First-principles data

InCu3 (Pmmn, No. 59) by TM (remark: doubtful: it includes the strain energy of another functional's geometry) => formation energy 0.0 eV per atom
SnSeS (Pc, No. 7), (2,2) superlattice by TASK => mean electron effective mass 0.61 electron masses
Zn2Rh2Ir2TiTa (P-4m2, No. 115), (1,1) superlattice by OFR2 (remark: doubtful: it includes the strain energy of another functional's geometry) => formation energy -0.7 eV per atom
CaRu2SiGe (I4mm) by SevenNet-l3i5 (machine-learned potential) => bulk modulus 116 GPa
Cu5In (P-62m) by LDA (VWN) => theoretical band gap 0.0 eV
Pb2Ba (P-3m1, No. 164) by r²SCAN => volume 38 Å³ per atom
Ba4CuAuAs2 (P4/mmm), 1 + 1 superlattice by SevenNet-0 (machine-learned potential) => bulk modulus 29 GPa
PtCo3 (Pmmn, No. 59) by r²SCAN => theoretical band gap 0.0 eV
Al2ZnV (I-4m2, No. 119) by HSE (remark: doubtful: it includes the strain energy of another functional's geometry) => formation energy -0.2 eV per atom
rock-salt TiN (Fm-3m) by LAK => volume 10 Å³ per atom [lab value: volume 9.51 Å³/atom (diffraction)]
rutile VO2 (P42/mnm) by LAK => density of states within about 0.4 eV of the Fermi level 0.434 states/eV per atom, spin polarisation near the Fermi level 99.86 %, largest spin moment on one atom 1.127 μB
Zr8Co2IrPt (P4212), 2 + 2 superlattice by GGA-PBEsol => formation energy -0.5 eV per atom
NiNbGe (Pnma, No. 62) by MS-PBEl (remark: doubtful: it includes the strain energy of another functional's geometry) => formation energy -0.6 eV per atom
ordered SrSi0.5Ge0.5O3 (P4/mmm, No. 123), (1,1) superlattice by DFT-LDA => mean electron effective mass 0.26 electron masses
CsNaZn2As2 (P4mm) by PET-OMat-S (machine-learned potential) => bulk modulus 23 GPa
LuYGe2 (Pmma, No. 51), (1,1) superlattice by HSEsol+SOC => theoretical band gap 0.0 eV
CsHoS2 (R-3m, No. 166) by PBEsol+SOC (remark: not the ground state) => net magnetic moment 1.0 μB per atom
SnAsSe3, two-dimensional crystal, bilayer, 180° twist, Se above subsurface Se by r²SCAN => density of states within about 0.2 eV of the Fermi level 0.510 states/eV per atom
BiLaLiNaSe4 (Pm, No. 6), (2,2) superlattice by GGA-PBEsol => formation energy -1.2 eV per atom
ErHCl, two-dimensional crystal by rVV10 => net magnetic moment 0.9 μB per atom
Pt2CrV (P4/mmm, No. 123), (1,1) superlattice by GGA-PBEsol => density 15.16 g/cm³, mean distance to the nearest neighbour 2.646 Å, lattice constant a 2.646 Å, lattice constant c 7.713 Å, mean distance from V to its 12 nearest neighbours 2.690 Å, mean distance from Cr to its 12 nearest neighbours 2.657 Å
Sr2CaMgCd2Sb2As2 (Cm) by MACE-MPA-0 (machine-learned potential) => elastic Debye temperature 228.4 K
CoTi4 (I4/m, No. 87) by SCAN => density of states within about 0.4 eV of the Fermi level 1.235 states/eV per atom
AlReSi (P4/nmm, No. 129) by GGA-PBEsol (remark: doubtful) => hole mass (harmonic mean over directions) 0.285 m_e